Cu1 Fe1 Se2 (Fmm2), element: Fe | PBEsol+U+V (U and V by linear response) | DFT+U+V bandgap Eg (PBEsol functional): 0.20 eV
Cl3 Mo1 (P6_3/mcm), element: Mo | PBEsol+U+V (U and V by linear response) | DFT+U+V bandgap Eg (PBEsol functional): 3.62 eV
Cr2 O5 V1 (P-1), element: Cr | PBEsol+U+V (U and V by linear response) | DFT+U+V bandgap Eg (PBEsol functional): 2.67 eV
Mg1 O6 Ru2 (P4_2/mnm), element: Ru | PBEsol+U+V (U and V by linear response) | DFT+U+V bandgap Eg (PBEsol functional): 1.31 eV
Co2 F1 O4 P1 (I4_1/amd), element: Co | PBEsol+U+V (U and V by linear response) | DFT+U+V bandgap Eg (PBEsol functional): 4.27 eV
Cl6 Cr1 Mn1 (C2), element: Mn | PBEsol+U+V (U and V by linear response) | DFT+U+V bandgap Eg (PBEsol functional): 0.54 eV
Ni4CoO4(PO4) (I-4m2), element: Co | PBEsol+U+V (U and V by linear response) | DFT+U+V bandgap Eg (PBEsol functional): 2.27 eV
Fe2VO4 (Imma), element: Fe | PBEsol+U+V (U and V by linear response) | DFT+U+V bandgap Eg (PBEsol functional): 2.64 eV
Co2 O3 (C2/m), element: Co | PBEsol+U+V (U and V by linear response) | DFT+U+V bandgap Eg (PBEsol functional): 2.54 eV [measured: Co2 O3 (phase not stated): band gap 1.8 eV (approximate value)]
YCrO4 (I41/amd), element: Cr | PBEsol+U+V (U and V by linear response) | DFT+U+V bandgap Eg (PBEsol functional): 1.76 eV
Ag1 Fe2 Na1 O4 (P-3m1), element: Fe | PBEsol+U+V (U and V by linear response) | DFT+U+V bandgap Eg (PBEsol functional): 2.09 eV
F3 Li1 V1 (R-3), element: V | PBEsol+U+V (U and V by linear response) | DFT+U+V bandgap Eg (PBEsol functional): 4.59 eV
Li4Mn3O8 (F222), element: Mn | PBEsol+U+V (U and V by linear response) | DFT+U+V bandgap Eg (PBEsol functional): 0.70 eV
Ba1 Co1 I1 O6 (P312), element: Co | PBEsol+U+V (U and V by linear response) | DFT+U+V bandgap Eg (PBEsol functional): 3.02 eV
Fe2 Na1 O4 Rb1 (P2_1), element: Fe | PBEsol+U+V (U and V by linear response) | DFT+U+V bandgap Eg (PBEsol functional): 3.18 eV
SrCaFeF6 (Imm2) | PBEsol+U+V (U and V by linear response) | DFT+U+V bandgap Eg (PBEsol functional): 5.03 eV
Ag1 Fe3 O6 (C2/m), element: Fe | PBEsol+U+V (U and V by linear response) | DFT+U+V bandgap Eg (PBEsol functional): 0.47 eV
BiMnO3 (C2/c), element: Mn | PBEsol+U+V (U and V by linear response) | DFT+U+V bandgap Eg (PBEsol functional): 0.79 eV [measured: band gap 0.9 eV (monoclinic distorted perovskite, powder, soft X-ray emission and absorption)]
F6 Ni1 Pd1 Rb2 (P4/mmm), element: Pd | PBEsol+U+V (U and V by linear response) | DFT+U+V bandgap Eg (PBEsol functional): 3.84 eV
Ruddlesden-Popper Sr2TiO4, element: Ti | PBEsol+U+V (U and V by linear response) | DFT+U+V bandgap Eg (PBEsol functional): 3.38 eV [measured: band gap 3.5 eV (powder, UV-Vis against BaSO4)]
Rb3CrO(CO3)2 (Cmmm), element: Cr | PBEsol+U+V (U and V by linear response) | DFT+U+V bandgap Eg (PBEsol functional): 2.88 eV